Simulation summary

- rhombohedral BaTiO3 [R3m]: r2SCAN meta-GGA average volume per atom 13.0 Å3/atom [measured: volume 12.85 Å³/atom (diffraction)]
- As0.467Sb1.533Te3 [R-3m], disordered solid solution: r2SCAN+rVV10 alloy formation energy relative to the end members 6.3 meV atom⁻¹, enthalpic interaction parameter 0.089 eV per shared site, theoretical density 6.28 g cm⁻³, volume in excess of the Vegard's law prediction 0.6 %
- Ba2SrO3 [Immm], Cl dopant on an O site, site 4j at 0.5 0 0.15: HSE06 hybrid DFT (remark: further charges may be stable) (+/0) donor level above the valence band 3.54 eV, (+/0) donor level below the conduction band 0.00 eV
- Fe3AlC [R-3m], (10-11) surface, ending in Fe2C over FeAl: r2SCAN meta-GGA WF 4.92 eV
- W2MoCoB3 [Cmcm], (001) surface, ending in half a plane of Co over WB: r2SCAN meta-GGA average surface stress (fxx + fyy)/2 (positive in tension) 4.1 N/m
- Cu2Al2Te3S [C2], S vacancy: r2SCAN+rVV10 with HSE06 band edges number of unpaired electrons in the 0 charge state 0.00, number of unpaired electrons in the -1 charge state 1, number of unpaired electrons in the -2 charge state 0.00
- AgZn2InTe4(110) slab [I-42m], Zn2Te2-terminated, with AgInTe2 beneath, from the bulk band edges: HSE06 hybrid DFT conduction band minimum below the vacuum level 4.09 eV
- cubic Y2O3 [Ia-3], Al on Y's site next to Al on Y's site: r2SCAN meta-GGA pair binding energy (> 0 is attractive) for Al(Y)^0 + Al(Y)^+ ⇌ (Al(Y)–Al(Y))^+ 0.73 eV, pair binding energy (> 0 is attractive) for Al(Y)^0 + Al(Y)^0 ⇌ (Al(Y)–Al(Y))^0 0.42 eV, pair binding energy (> 0 is attractive) for Al(Y)^- + Al(Y)^0 ⇌ (Al(Y)–Al(Y))^- 0.49 eV